{"formula": "Mg8S5Se3", "sg": "P3m1", "xc": "PBEsol", "ρ_calc [g/cm^3]": 2.574, "average nearest-neighbour interatomic distance [angstrom]": 2.472, "a [angstrom]": 4.077, "unit cell dimension c [angstrom]": 26.51, "⟨d⟩ from the Mg site to its 4 NNs [angstrom]": 2.494}
{"formula": "Li₄NbO₄", "sg": "I4/m", "case": "external pressure of 12 GPa", "xc": "PET-OMAD-S (machine-learned potential)", "average volume per atom [Å³ per atom]": 9.4}
{"formula": "ordered AlTe₀.₂₅Se₀.₅S₀.₂₅", "sg": "P3m1", "case": "strained +1.5% in shear between [11̄00] and [0001]", "xc": "PBE+D3(BJ)", "strain energy per atom [meV/atom]": 0.185, "shear stress [GPa]": 0.145}
{"formula": "YTaO₄", "sg": "P4̄m2", "case": "external pressure of 7.5 GPa", "xc": "HSE06@PBE", "theoretical direct band gap [eV]": 4.863, "experiment": "YTaO4 (C2/c) at ambient pressure: band gap = 5.0 eV (transmittance)"}